1T-vanadium diselenide [P$\bar{3}$m1] by r²SCAN+rVV10 -> formation energy -0.85 eV/atom
tetragonal AgCd$_{2}$GaS$_{4}$ [I$\bar{4}$2m] by r2SCAN meta-GGA -> volume 23.4 Å³/atom; vs experiment: AgCd2GaS4 (Pmn21): volume = 23.30 Å³/atom (293 K, diffraction)
ZrTi3In2N2 [P3m1], neutral Zr vacancy, Zr-rich by r2SCAN meta-GGA -> formation energy 2.63 eV
monoclinic Sc$_{16}$Co$_{24}$NiIr$_{7}$ [C2/m] by r2SCAN meta-GGA -> largest atomic moment 1.64 μB, magnetisation 0.00 T, size of the spin polarisation at Fermi level 0.00 %, lead of parallel spins over the best other order -9 meV per magnetic atom
monoclinic Sc$_{6}$N$_{5}$ [C2/m], neutral nitrogen-site vacancy by r2SCAN meta-GGA -> change of the net moment by a vacancy 0.00 μB
monoclinic NaV$_{3}$O$_{7}$ [C2], (11$\bar{1}$) face by r2SCAN meta-GGA (remark: may be polar) -> surface energy 0.77 J/m2
CaMg2Pt3 [P6/mmm], (0001) surface by r2SCAN meta-GGA (remark: perhaps lowered by a distortion) -> surface energy 1.15 J/m2
double perovskite La$_{2}$MgIrO$_{6}$, (111) face by r2SCAN meta-GGA -> ionization energy 4.83 eV
tetragonal ordered Cu$_{2}$Hg$_{0.125}$Zn$_{0.875}$GeS$_{4}$ [P$\bar{4}$2m], (110) face by r2SCAN meta-GGA (remark: may be polar) -> surface energy 0.59 J/m2
rock-salt ZnO [Fm-3m], interstitial F by r²SCAN, against HSE06's band edges -> defect's donor level, below the conduction-band bottom 0.56 eV, defect's acceptor level, above the valence-band top 2.17 eV, defect's deepest level, from the nearer band edge 0.56 eV
triclinic Ti$_{11}$O$_{18}$ [P1], (12$\bar{3}$) face by r2SCAN meta-GGA -> surface energy 1.29 J/m2
SrCdSb [C2/m] by r²SCAN+rVV10 -> surface energy of the lowest termination of the easiest face 0.45 J/m²
orthorhombic TiWNi$_{6}$ [Pmm2], (001) face by r2SCAN meta-GGA (remark: on the first side of (001), O next to Ni and Ti, H to Ni) -> energy of H2O's fragments side by side in r2SCAN -1.86 eV
rhombohedral ZnBeS$_{2}$ [R3m], arsenic substituting for sulfur by the study of a defect (r²SCAN, against HSE06's band edges, with one trapped carrier's self-interaction removed) -> defect's formation energy in mid-gap, under the growth that favours it 0.60 eV, defect's formation energy in mid-gap on its cheapest site, under the growth that favours it 0.60 eV
tetragonal Hf$_{5}$Si$_{4}$ [P4$_{1}$2$_{1}$2], dilute-limit Pd incorporation by r2SCAN meta-GGA -> heat of solution of Pd -0.17 eV, heat of solution of Pd at saturation 1.06 eV, change of volume by one atom of Pd -6.8 Å³
Sr2Ca2Bi2O [I4/mmm] by HSE06 hybrid DFT -> calculated band gap 1.34 eV